Computed values

the learned potential PET-MAD, at its own relaxed structure and not DFT's gives CaPdAsP [Ama2] a MLIP-relaxed volume of 21.01 A^3/atom, a MLFF-predicted E$_{form}$ after MLFF relaxation of -0.857 eV/atom and a formation energy with respect to competing phases, with relaxations and energies from the same ML interatomic potential of 55 meV atom⁻¹.

DFT-r2SCAN gives TmTl$_3$ intermetallic [P4/mmm, tetragonal] (remark: 4f moments left out) a net magnetic moment μ of 0.0 μ_B/atom.

DFT-r2SCAN gives the lithium phosphide Li$_4$P [I4$_1$/amd, tetragonal] a net magnetic moment μ of 0.2 μ_B/atom.

DD-r²SCANH with spin-orbit coupling predicts that CaHgOBr2 [P21/m] has an excess of the smallest direct bandgap over the fundamental bandgap at the DD-r2SCANH level of 0.00 eV.

r²SCAN+rVV10 gives RbSbTe$_2$ [R$\bar{3}$m, rhombohedral] a crystal density of 5.21 g/cm^3, a decomposition energy ΔE$_d$ (compound minus competing phases) of -4 meV atom⁻¹ and a cohesive energy per atom of 2.76 eV/atom.

DFT-r2SCAN predicts that the rubidium lithium chromium oxide RbLiCrO$_4$ [P31c, trigonal] has a low-frequency dielectric constant of 6.

r²SCAN+rVV10 predicts that Sr3SnGeN2 [P21/m] has a crystal density of 4.85 g/cm^3, a decomposition energy ΔE$_d$ (compound minus competing phases) of 34 meV atom⁻¹, a cohesive energy per atom of 4.11 eV/atom and a DOS at the Fermi level of 0.19 per eV per atom.

DFT-r2SCAN predicts that CsGeF$_3$ [R3m, rhombohedral] has a cell volume per atom of 21 A^3/atom.

DFT-r2SCAN predicts that Li$_2$Pd intermetallic [P6/mmm, hexagonal] has a cell volume per atom of 14 A^3/atom. As measured, it has a volume of 14.09 Å³/atom (diffraction).

r²SCAN+rVV10 gives AgZnInSe3 [Cm] a net magnetic moment μ of 0.0 μ_B/atom.

r²SCAN+rVV10 predicts that Mg(BF$_4$)F [C2/c, monoclinic] has a crystal density of 2.75 g/cm^3, a decomposition energy ΔE$_d$ (compound minus competing phases) of 17 meV atom⁻¹ and a cohesive energy per atom of 5.21 eV/atom.

rev-vdW-DF2 gives the tantalum hydride Ta$_2$H [Cm, monoclinic] a crystal density of 15.63 g/cm^3 and a DOS at the Fermi level of 0.53 per eV per atom.

r²SCAN+rVV10 predicts that the bismuth niobium sulfide BiNb$_6$S$_8$ [P$\bar{3}$, trigonal] has a crystal density of 6.31 g/cm^3, a decomposition energy ΔE$_d$ (compound minus competing phases) of 62 meV atom⁻¹, a cohesive energy per atom of 5.68 eV/atom and a DOS at the Fermi level of 0.31 per eV per atom.

DFT-r2SCAN predicts that PdSeS [P212121] has a crystal density of 5.57 g/cm^3 and a cohesive energy per atom of 3.52 eV/atom.

DFT-PBEsol predicts that Li$_3$BiBrCl$_5$ [P1, triclinic] has a cell volume per atom of 22 A^3/atom.

r²SCAN+rVV10 gives the lithium titanium tantalum sulfide LiTi$_2$TaS$_6$ [P$\bar{3}$m1, trigonal] a net magnetic moment μ of 0.0 μ_B/atom.